DFT results

formula & space group & system & method & result & measured \\
\hline
hexagonal SrPdAu$_{4}$ & P$\bar{6}$m2, hexagonal & - & DFT-r2SCAN & density 13.13 g/cm3; E$_{compound}$ − E$_{competing}$ phases -19 meV per atom; atomisation energy per atom 3.77 eV/atom; density of states at the Fermi energy 0.27 per eV per atom & - \\
tetragonal FeAl & P4/mmm, tetragonal & - & DFT-r2SCAN & formation enthalpy -0.2 eV/atom & FeAl (B2, Pm-3m): formation enthalpy -50 kJ/mol \\
monoclinic Ba$_{7}$LaRh$_{3}$ & Cm, monoclinic & - & DFT-r2SCAN & lowest principal resistivity ρ$_{min}$ at 300 K (phonon scattering only) 46.09 micro-ohm cm & - \\
chalcopyrite BeSnAs$_{2}$ & I$\bar{4}$2d, tetragonal & - & HSE06+D3 & calculated E$_{g}$ 1.3 eV & - \\
trigonal ZrSn$_{2}$O$_{6}$ & P$\bar{3}$1m, trigonal & - & r2SCAN+rVV10 & atomic volume 12 Å³ per atom & - \\
trigonal LiYCu$_{2}$Ge$_{2}$ & P$\bar{3}$m1, trigonal & - & isotropic Eliashberg theory in r2SCAN & isotropic Eliashberg T$_{c}$ 0.2 K & - \\
orthorhombic MgSeO$_{4}$ & Cmcm, orthorhombic & - & r2SCAN+rVV10 & formation enthalpy -1.6 eV/atom & MgSeO4 (phase not stated): formation enthalpy -968.51 kJ/mol, or -1.673 eV/atom (298 K) \\
orthorhombic MgZn$_{2}$S$_{3}$ & Cmc2$_{1}$, orthorhombic & temperature: 300, mass of: Mg, mass: 65.4 & Boltzmann equation in the hybrid HSE06, with Mg's mass set to 65.4 & direction-averaged lattice thermal conductivity κ$_{lat}$ at 300 K from the HSE06 phonon BTE with one element's atomic mass altered 25.00 W/m-K; κ$_{L}$ along the highest-κ$_{L}$ direction with one element's mass modified (BTE, HSE06, 300 K) 25.61 W/m-K; lattice thermal conductivity along the least conductive direction at 300 K (BTE, HSE06, atomic mass of one element changed) 24.53 W/m-K; ratio of maximum to minimum directional lattice thermal conductivity at 300 K from the Boltzmann transport equation with HSE06 and a modified atomic mass for one element 1.04; average isotopically pure lattice thermal conductivity at 300 K (BTE, HSE06, atomic mass of one element changed) 26.67 W/m-K; mean frequency-normalised phonon broadening at 300 K from HSE06 Boltzmann transport with one element's atomic mass artificially changed 1.69 % & - \\
spinel MgMn$_{2}$O$_{4}$ & I4$_{1}$/amd, tetragonal & - & DFT-r2SCAN & bulk elastic modulus 144 GPa & MgMn2O4 (tetragonal spinel, I41/amd): bulk modulus 155.1 GPa (high-pressure synchrotron powder XRD) \\
tetragonal BeCdSi$_{2}$As$_{4}$ & I$\bar{4}$, tetragonal & temperature: 300, mass of: Si, mass: 72.6 & Boltzmann equation in r2SCAN, with Si's mass set to 72.6 & average lattice thermal conductivity at 300 K (BTE, r2SCAN) with the atomic mass of one element changed 16.95 W/m-K; maximum directional κ$_{L}$ at 300 K from the r2SCAN phonon Boltzmann transport equation with one element's mass modified 18.04 W/m-K; lowest directional κ$_{L}$ at 300 K (r2SCAN, phonon BTE, mass of one element altered) 14.78 W/m-K; κ$_{lat}$ anisotropy ratio (max/min) at 300 K from the r2SCAN phonon BTE with mass substitution on a single element 1.22; r2SCAN BTE isotope-pure κ$_{ph}$ at T = 300 K, averaged over directions, with one element assigned a different mass 17.44 W/m-K; mean relative phonon linewidth at 300 K (BTE, r2SCAN, one element's mass changed) 0.49 % & - \\
orthorhombic SrSnO3 & Pnma & - & DFT-HSE06 & calculated E$_{g}$ 3.6 eV & optical gap 4.1 eV (roughly, an indirect gap, at an unstated temperature) \\
monoclinic Li$_{2}$NiO$_{3}$ & C2/m, monoclinic & - & r2SCAN+U & atomic volume 8 Å³ per atom & - \\